Simulation summary

Compound  Space group  Case  Theory  Remark  Result  lab value
ZrRu$_2$Si$_2$  I4/mmm, No. 139  -  r2SCAN meta-GGA  -  volume 16 Å³/atom  -
Hf$_5$S$_8$  R$\bar{3}$m, No. 166  -  r2SCAN meta-GGA  -  density of states within about 0.4 eV of the Fermi level 0.306 states/eV per atom  -
magnesium metagermanate (MgGeO$_3$)  Cm, No. 8  -  DFT (PBEsol)  -  formation energy -2.0 eV/atom  MgGeO3 (phase not stated): formation enthalpy = -1208.3 kJ/mol (298 K)
Ba2MgCu2  P4/mbm  Mn substituting for Cu, 25% Mn  HSE06 hybrid DFT  -  density of states within about 0.4 eV of the Fermi level 0.656 states/eV per atom; spin polarisation near the Fermi level -5.91 %; net spin moment of the cell 4.975 μB; largest spin moment on one atom 4.712 μB  -
Ruddlesden–Popper Sr$_3$Ti$_2$O$_7$  I4/mmm, No. 139  $\mathrm{Mo_{Sr}}$ center (12-fold site), 16.7% Mo  HSE06 hybrid DFT  doubtful: the result may have an error that comes from the set-up or the analysis  mean distance from the doped site to its 12 nearest neighbours 2.696 Å  -
MgZn$_3$Sn$_2$O$_8$  C2/m, No. 12  neutral $\mathrm{Vac_{Sn}}$ center, 28-atom cell  r2SCAN meta-GGA  -  mean outward shift of the defect site's first shell of neighbours 0.211 Å; largest shift of a host atom 0.284 Å  -
BaI$_4$  P$\bar{1}$, No. 2  -  HSE06 hybrid DFT  -  theoretical smallest direct gap 2.516 eV  -
Ti$_2$MoCu  Fm$\bar{3}$m, No. 225  -  r2SCAN meta-GGA  -  density of states within about 0.4 eV of the Fermi level 0.773 states/eV per atom  -
Ca$_2$Pt$_2$Cd  -  film, in (010) orientation,, about 9 Å thick, with Pd for the outermost Pt  DFT (PBEsol)  -  mean distance to the nearest neighbour 2.756 Å; height between the outermost atoms 8.019 Å; distance from a replaced site to the nearest atom of the rest of the film 2.529 Å  -
Li$_4$ZnN$_2$  R$\bar{3}$m, No. 166  (11$\bar{2}$0) slab, 5.4 Å film  PET-OMAD-S+D3(BJ) (machine-learned potential)  -  surface energy 1.4 J/m2  -
La$_3$Pt$_2$NiSn$_3$  -  film, in (10$\bar{1}$0) orientation,, about 13 Å thick (on the ordered crystal's own axes), with Lu for the outermost La  rVV10  -  density of states within about 0.2 eV of the Fermi level 0.561 states/eV per atom  -
Y2Cr2CoAl  C2/m  -  TASK  -  theoretical band gap 0.0 eV  -
Ba$_3$Ga$_2$Ge$_2$  Immm, No. 71  (010) slab, 12.4 Å film  HSE06 hybrid DFT  doubtful: it includes the strain energy of another functional's geometry  surface energy 0.8 J/m2  -
TaNi$_5$PdAl  P4/mmm, No. 123  -  r2SCAN meta-GGA  -  theoretical band gap 0.0 eV  -
Pt$_2$PdAl  Fmmm, No. 69  $\mathrm{Ge_{Al}}$ center, 1 in 8  r2SCAN meta-GGA  -  substitution energy 1.3 eV  -
Cd6S2SeTe3  P3m1  neutral Te-on-Cd antisite (site 2 of 6), 36-atom cell  DFT (PBEsol)  -  theoretical widest gap near the Fermi level 0.223 eV; theoretical gap between filled and empty levels 0.223 eV  -
LiLa$_2$FeO$_6$  R$\bar{3}$, No. 148  $\mathrm{Zn_{Fe}}$ center, 1 in 4  r2SCAN meta-GGA  not the ground state  net spin moment of the cell 12 μB; largest spin moment on one atom 2.446 μB  -
strontium hexafluorogermanate (SrGeF$_6$)  Fm$\bar{3}$m, No. 225  (110) slab, 14.9 Å film  r2SCAN-L  doubtful: it includes the strain energy of another functional's geometry  surface energy 0.6 J/m2  -
In$_4$PAs$_3$  R$\bar{3}$m, No. 166  neutral $\mathrm{Vac_{As}}$ center (site 2 of 2), 32-atom cell, from the pure elements  DFT (PBEsol)  -  formation energy 0.3 eV  -
tetragonal Tl2HgSnTe4  #121  (100) facet, 12.6 Å slab  optB88-vdW  -  electron affinity 4.6 eV  -
stannite Cu$_2$HgSnSe$_4$  I$\bar{4}$2m, No. 121  $\mathrm{Pb_{Sn}}$ center, 1 in 5  r2SCAN meta-GGA  -  lattice constant a 5.875 Å; lattice constant c 11.52 Å; mean distance from the doped site to its 4 nearest neighbours 2.717 Å; change in volume per atom 0.710 %  -
AuIn2Sn2Sb  R-3m  (11-20) surface, 10.8 Å film  HSE06 hybrid DFT  doubtful  density of states within about 0.2 eV of the Fermi level 0.444 states/eV per atom  -
Zn$_3$Ta$_2$O$_8$  C2/c, No. 15  $\mathrm{Cu_{Zn}}$ center (site 2 of 2), 1 in 6  PBE0  doubtful  theoretical widest gap near the Fermi level 4.185 eV  undoped Zn3Ta2O8 (C2/c): band gap = 4.5 eV (powder, UV-Vis diffuse reflectance)
Nb$_4$Ir$_3$Rh  Pmmm, No. 47  -  DFT-LDA  -  density of states within about 0.4 eV of the Fermi level 0.827 states/eV per atom  -
BaMgAu$_2$Ga  I$\bar{4}$m2, No. 119  -  PET-MAD-S 1.6 (machine-learned potential)  doubtful: it relaxed to a cell whose proportions differ from the given one's by over 8%  shear modulus (Hill average) 17.87 GPa; Young's modulus (Hill average) 48.71 GPa; elastic constant C11 88.79 GPa; elastic constant C12 40.27 GPa; elastic constant C13 52.11 GPa; elastic constant C33 67.98 GPa  -
Cs$_2$LiFeCl$_6$  Fm$\bar{3}$m, No. 225  (110) slab, 14.1 Å film  DFT (PBEsol)  not the ground state  largest spin moment on one atom 3.869 μB  -
PbGeP2O8  C2/c  In substituting for Ge, 1 in 4  r2SCAN+rVV10  -  net spin moment of the cell 0.993 μB; largest spin moment on one atom 0.097 μB  -
MnCoZn$_2$  P4mm, No. 99  $\mathrm{Li_{Zn}}$ center (next to 4 Co and 8 Zn), 1 in 16  PBEsol+DMFT  -  largest lasting moment of a d shell in the paramagnet 2.985 μB; largest instantaneous moment of a d shell 3.287 μB  -
avogadrite (potassium tetrafluoroborate)  -  (010) slab, 8.2 Å film  r2SCAN+rVV10  -  electron affinity 0.8 eV  -
Y5C  R-3m  -  DFT (PBEsol)  -  density of states within about 0.4 eV of the Fermi level 1.167 states/eV per atom  -
FePtPd$_2$Ni$_{12}$  Pmm2, No. 25  neutral $\mathrm{Pt_{Ni}}$ center (site 4 of 8), 32-atom cell  optPBE-vdW  -  density of states within about 0.4 eV of the Fermi level 1.438 states/eV per atom; spin polarisation near the Fermi level -57.87 %; largest spin moment on one atom 2.852 μB  -
KNaAg2I4  I222  -  r2SCAN meta-GGA  -  volume 38 Å³/atom  -